Simulation summary

Calculations on a neutral Si vacancy in SiC (I-4m2) (under +1% of biaxial strain in the (001) plane, 32-atom cell, Si-rich) with SevenNet-0 (machine-learned potential) yield a formation enthalpy of 7.76 eV.
With r2SCAN+D3(BJ), we obtain for the (010) surface plane of α-gallium (d_slab = 15.5 Å) (remark: doubtful) a D(E) averaged from about 0.2 eV below to about 0.2 eV above EF of 0.496 states/eV per atom.
With PET-OMAD-S (machine-learned potential), we obtain for TiMo3N4 (P-3m1, No. 164) a ΔHf of -0.92 eV atom⁻¹.
With PET-MAD-S 1.6 (machine-learned potential), we obtain for MgSiN2 (R-3m) a ΔHf of -1.11 eV atom⁻¹.
Calculations on α-germanium nitride with LDA (remark: doubtful: it includes the strain energy of another functional's geometry) yield a ΔHf of -0.33 eV atom⁻¹. In experiments on Ge3N4 (phase not stated), the formation enthalpy is -15.7 kcal/mol (298 K).
Calculations on an atomically thin sheet of Sb4SeS5 (Cm, No. 8) (1 layer thick) with r2SCAN+D4 (remark: doubtful) yield an ionization energy of 5.72 eV.
With MACE-MPA-0 (machine-learned potential), we obtain for the (010) surface of Y2ScInN4 (Cm) (5.1 Å film) a surface energy σ of 2.03 J m⁻².
Calculations on an atomically thin sheet of ZrPtP2F2 (Pm, No. 6) (2-layer-thick film) with PBE+D3(BJ) yield an average distance from each atom to its closest neighbor of 2.155 angstrom and an out-of-plane distance between the outermost atoms of 10.99 angstrom.
With HSE03, we obtain for neutral V_Te (site 1 of 6) in a sheet of Bi3SbTe6 (supercell size: 20 atoms) an ionization energy of 5.00 eV.
Calculations on the (100) surface of B11 ZrAg (P4/nmm) (3.4 Å film) with PBEsol yield an average distance from each atom to its closest neighbor of 2.807 angstrom, a distance between the top and bottom atomic planes of the slab of 1.805 angstrom and a separation of the closest pair of atoms of 2.779 angstrom.
With LDA, we obtain for an atomically thin sheet of titanium ditelluride (TiTe2) (R3m, No. 160) (4-layer-thick film) (remark: doubtful) a vacuum work function of 5.38 eV. As measured, TiTe2 (1T-CdI2 type, P-3m1) has a work function of 5.5 eV ((001) face, very-low-energy electron diffraction).
Calculations on the (110) surface plane of magnesium telluride (MgTe) (F-43m, No. 216) (d_slab = 4.6 Å) with HSE06@PBE yield a theoretical min. direct gap of 3.627 eV. In experiments on bulk MgTe (F-43m), the band gap is 3.5 eV (quoted in the Experimental column of Table 1).
Calculations on the (11-20) surface plane of HfSiC2 (R3m, No. 160) (d_slab = 9.8 Å) with PBEsol yield an ionization energy of 3.78 eV.
Calculations on neutral Nb_Ta in VTaNbC3 (P-1, No. 2) (supercell size: 24 atoms) with PBEsol yield a D(E) averaged from about 0.4 eV below to about 0.4 eV above EF of 0.399 states/eV per atom.
Calculations on B2 NiAl (Pm-3m) with PBEsol yield a cell parameter a of 2.862 angstrom, a density ρ of 6.066 g/cm^3, an average distance from each atom to its closest neighbor of 2.479 angstrom and a separation of the closest pair of atoms of 2.479 angstrom. In the lab, it shows a = 2.887 Å (B2 (CsCl type), stoichiometric) and a density of 5.9 g/cm³ (298 K).
Calculations on In_Cd in a sheet of cadmium chloride (CdCl2) (25% In doping) with PBEsol yield an out-of-plane distance between the outermost atoms of 2.926 angstrom, a ⟨d⟩ from the doped site to its 6 NNs of 2.749 angstrom and an areal strain based on area per atom of 2.616 %.
Calculations on the (100) surface plane of CoCu (C2/m, No. 12) (d_slab = 8.2 Å) with PBE yield an average distance from each atom to its closest neighbor of 2.443 angstrom, a distance between the top and bottom atomic planes of the slab of 6.345 angstrom and a separation of the closest pair of atoms of 2.375 angstrom.
With LDA, we obtain for the (100) surface plane of SrPd2P2 (I4/mmm, No. 139) (d_slab = 6.3 Å) (remark: doubtful) a D(E) averaged from about 0.2 eV below to about 0.2 eV above EF of 0.480 states/eV per atom.
With PET-OMAD-S+D3(BJ) (machine-learned potential), we obtain for neutral V_S (site 2 of 2) in Zn2Hg2S3Se (Pmm2, No. 25) (32-atom supercell, referenced to the pure elements) a formation enthalpy of 1.84 eV.
Calculations on the (010) surface plane of Mn2Fe3 (Fmmm, No. 69) (d_slab = 5.9 Å) with PBEsol (remark: doubtful) yield a net spin moment of 1.78 μ_B/atom.
Calculations on SnGeSeS3 (Pm, No. 6) with PBE+D3(BJ) yield an E_mix (ref. SnGeSe4 and SnGeS4, both P2/m) of 3.736 meV per atom.
Calculations on Ni2GaBi (Pmc21, No. 26) with RPBE yield a D(E) averaged from about 0.2 eV below to about 0.2 eV above EF of 0.343 states/eV per atom.
With r²SCAN, we obtain for neutral V_O (site 1 of 4) in YScSi2O7 (C2, No. 5) (supercell size: 33 atoms) a largest displacement of a host atom of 0.349 angstrom.
With PBEsol, we obtain for Cu_Cd in B1 cadmium sulfide (1 of 16 replaced) a ΔE_sub of 1.36 eV.
With LDA, we obtain for P_S in magnesium cobalt sulfide (MgCo2S4) (Fd-3m, No. 227) (1 of 16 replaced) (remark: doubtful) a total spin magnetic moment of the cell of 0.406 μB and a largest single-site spin moment (m_max) of 0.080 μB.
With PBE, we obtain for CdMgZn3O5 (Cm, No. 8) a ΔHf of -1.55 eV atom⁻¹.
With PBEsol, we obtain for a (001) thin film of indium (In) (about 12 Å thick, with silver in place of the outermost indium) (remark: doubtful) a D(E) averaged from about 0.2 eV below to about 0.2 eV above EF of 0.318 states/eV per atom.
Calculations on In_W in a sheet of WMoS4 (1 of 6 replaced) with PBE (remark: doubtful: the moment doesn't fit the electron count, so bands are partly filled on this k-mesh) yield a total spin magnetic moment of the cell of 1.495 μB and a largest single-site spin moment (m_max) of 0.194 μB.
With RPBE, we obtain for fluorite-type cobalt disilicide (remark: doubtful: it includes the strain energy of another functional's geometry) a ΔHf of -0.35 eV atom⁻¹. Experimentally, it has a formation enthalpy of -24.6 kcal/mol (298 K).
Calculations on Li2TaNbO6 (R-3, No. 148) with PBE (remark: doubtful: the cell's symmetry or starting geometry may have kept it from a lower structure) yield an average distance from each atom to its closest neighbor of 1.998 angstrom and a separation of the closest pair of atoms of 1.995 angstrom.
Calculations on a neutral Sn-on-Si antisite (site 2 of 2) in SnSi2Ge3 (P3m1) (24-atom cell) with r²SCAN yield a D(E) averaged from about 0.4 eV below to about 0.4 eV above EF of 0.051 states/eV per atom.
Calculations on AsP (R3m, No. 160) with r2SCAN+rVV10 yield a V/N of 19.1 Å3/atom.